cubic antiperovskite Ca3BiN, (100) slab
functional: r²SCAN
remark: may be polar
specific surface energy: 0.99 J/m²

L12 Cu3Al
functional: G0W0 from r2SCAN
τ_e at 2 eV (G₀W₀): 17.2 fs
electron inelastic mean free path λ at 2 eV in the G0W0 approximation: 15.1 nm
electron inelastic mean free path λ at 5 eV in the G0W0 approximation: 3.9 nm
G0W0 hole lifetime at 2 eV: 22.4 fs
inelastic mean free path (IMFP) of 2 eV holes from G₀W₀: 6.9 nm

Ga4Se3S [P63mc]
functional: r²SCAN
high-frequency dielectric constant: 6.54

CrPSe2S2 [C2/m]
functional: r2SCAN+rVV10
K_0: 30 GPa

rucklidgeite (PbBi2Te4)
functional: HSE
calculated band gap: 0.81 eV
experimental value: band gap = 0.23 eV (an indirect gap, at 17 K, by angle-resolved photoemission, on a single crystal)

SrBiSe2F [P4/nmm, #129]
functional: r2SCAN+rVV10
atomic volume: 24.9 Å3/atom

Lu3Au3Sb4 (lutetium gold antimonide) [I-43d, #220]
functional: r²SCAN
K_0: 90 GPa

Ga2AlN3 (gallium aluminum nitride) [Imm2, #44]
functional: r2SCANh, of the electrons alone, at long wavelengths
birefringence: 0.004
RI: 2.193

Y2VO5 (yttrium vanadium oxide) [C2/c, #15]
functional: HSE06, on the structure from r2SCAN+U, of the electrons alone, at long wavelengths
birefringence: 0.077
RI: 1.947

Pd5SnSe2 [I4/mmm]
functional: r²SCAN
atomic volume: 18.7 Å3/atom

KBaPSe4 [Pnma]
functional: AMSET without the carriers' screening of phonons (r2SCAN's bands fitted to HSE06's, with spin-orbit coupling)
hole mobility at 600 K (AMSET): 2 cm2/V·s
maximum p-type power factor at 600 K from AMSET: 2.9 μW/(cm K²)
thermoelectric power from AMSET for 10¹⁹ holes/cm³ at 600 K: 452 uV/K
dimensionless figure of merit at 600 K, optimized over hole concentration, for an assumed phonon thermal conductivity: 0.16
AMSET hole mobility along the second-best axis at 600 K: 1 cm2/V·s
Fröhlich scattering rate for holes in the pristine material at 600 K: 700.4 per ps

rock-salt strontium polonide
functional: a model fitted to full electron-phonon transport (PBEsol, on bands fitted to HSE06's, with spin-orbit coupling)
peak directionally averaged thermoelectric power factor for holes, predicted by a model fit to full matrix elements: 7.8 μW/(cm K²)

Mn3Ga2O8 (manganese gallium oxide) [C2/m, #12]
functional: r2SCAN+U with the gap of HSE06, with independent particles
film k at 365 nm: 0.37
thin-film refractive index (n) at λ = 365 nm: 2.44

Ag2Ga2SeS3 [C2]
functional: AMSET without the carriers' screening of phonons (r2SCAN's bands fitted to HSE06's, with spin-orbit coupling)
μ_e (AMSET, 600 K): 106 cm2/V·s
peak n-type thermoelectric power factor S²σ at 600 K from AMSET: 4.5 μW/(cm K²)
n-type Seebeck coefficient S (10¹⁹ cm⁻³, 600 K, AMSET): -182 uV/K
zT_max (n-type, 600 K, assumed κ_lat): 0.22
electron mobility μ_e at 600 K along the second-highest-mobility axis (AMSET): 104 cm2/V·s
Fröhlich scattering rate for electrons in the pristine material at 600 K: 76.8 per ps

Mn-Pt-Al compound MnPtAl [P63/mmc, #194]
functional: r2SCAN+DMFT at 600 K with a fixed double counting, paramagnetic, with an assumed rate for phonons
paramagnetic DMFT Seebeck coefficient at 600 K: 18 uV/K

WMo2O6 (tungsten molybdenum oxide) [P42/mnm, #136]
functional: r2SCAN+U
thermal-conductivity-weighted median phonon mean free path Λ_50 at 300 K (Boltzmann transport, r2SCAN with Hubbard U): 119.0 nm
four-phonon scattering fraction for heat-carrying modes at 300 K from the Boltzmann transport equation with r2SCAN+U: 3.0 %